DFT results

Calculations on hafnium titanate in I4̄m2 ((001) in-plane biaxial strain of +1%) with DFT-PBEsol yield a calculated direct band gap of 2.463 eV.
Calculations on calcite-type indium borate in R3̄c ((0001) in-plane biaxial strain of -0.5%) with DFT-PBE yield a calculated direct band gap of 2.863 eV.
Calculations on NbTaYLaO₈ in P2 ((001) in-plane biaxial strain of -0.75%) with DFT-PBEsol yield a calculated direct band gap of 3.758 eV.
Calculations on a freestanding sheet of Ge₂PBr (biaxially strained in plane by +1%) with DFT (LDA) yield a calculated direct band gap of 1.153 eV.
Calculations on BeCd2HgS4 in Pm with HSE06@PBE yield a calculated direct band gap of 1.884 eV.
With HSE06@PBE, we obtain for SrBaO₂ in R3̄m (+2.25% [0001]/[112̄0] shear strain) a calculated direct band gap of 3.948 eV.
Calculations on Sb₂Se₂Te in R3̄m ((0001) in-plane biaxial strain of +2%) with HSE06@PBE yield a calculated direct band gap of 0.416 eV.
Calculations on a freestanding sheet of indium monosulfide with DFT-HSE06 yield a calculated direct band gap of 3.024 eV.
Calculations on cubic perovskite rubidium magnesium fluoride in Pm3̄m with GW (G₀W₀@PBE) yield a calculated direct band gap of 11.37 eV.
Calculations on V₂BiYO₈ in I4̄m2 (+3% biaxial strain in (110), no Poisson relaxation) with DFT-PBEsol yield a calculated direct band gap of 3.020 eV. In experiments on unstrained Bi0.5Y0.5VO4 (alloy, I41/amd), the band gap is 2.7 eV (diffuse reflectance onset).
With non-SCC DFTB+LJ (tight binding), we obtain for a sheet of MoS2 (+1% biaxial strain in its plane) a calculated direct band gap of 1.504 eV.
Calculations on Ga₂AlIn₃P₆ in P31m ((0001) in-plane biaxial strain of +2%) with HSE06@PBE yield a calculated direct band gap of 1.540 eV.
With DFT (LDA), we obtain for BiSbSeTe₂ in R3m (uniaxial strain ε = +2.4% along [0001]) (remark: doubtful: the gap is so narrow that the bands may be crossed or inverted) a calculated direct band gap of 0.115 eV.
With HSE06@PBE, we obtain for ZrP₂S₆ in Fdd2 ((100) in-plane biaxial strain of +2.4%) a calculated direct band gap of 3.194 eV.
With PBE+D3(BJ), we obtain for ZrHfSSe₃ in P3m1 ((0001) in-plane biaxial strain of +1.5%) a calculated direct band gap of 0.899 eV.
Calculations on Pb5STe4 in I4/mmm with DFT-PBE yield a calculated direct band gap of 0.499 eV.
With DFT-PBE, we obtain for AlBN₂ in Amm2 a calculated direct band gap of 2.736 eV.
With revPBE, we obtain for a freestanding sheet of SnGeTe₂ a calculated direct band gap of 0.771 eV.
With GW (G₀W₀@PBE), we obtain for BaPbTi2O6 in I4mm a calculated direct band gap of 3.675 eV.
With DFT-r2SCAN, we obtain for potassium hexabromostannate in P2₁/c ((001) in-plane biaxial strain of -1%) a calculated direct band gap of 2.204 eV.
With HSE06@PBE, we obtain for Sr2MgMoO6 in I4/m a calculated direct band gap of 4.095 eV. Experimentally, it has a band gap of 2.7 eV (powder, diffuse reflectance).
With PBEsol0, we obtain for GeSi₃C₃Sn in C2 ((001) in-plane biaxial strain of +1.5%) a calculated direct band gap of 1.791 eV.
With PBE0@PBE, we obtain for anatase hafnium oxide ((001) in-plane biaxial strain of -1%) a calculated direct band gap of 7.361 eV. In the lab, unstrained HfO2 (monoclinic, P21/c) shows a smallest direct gap of 5.61 eV (powder, 300 K, diffuse reflectance).
With DFT-r2SCAN, we obtain for delafossite LuAgO2 in R-3m (at 1.5 GPa) a calculated direct band gap of 3.355 eV.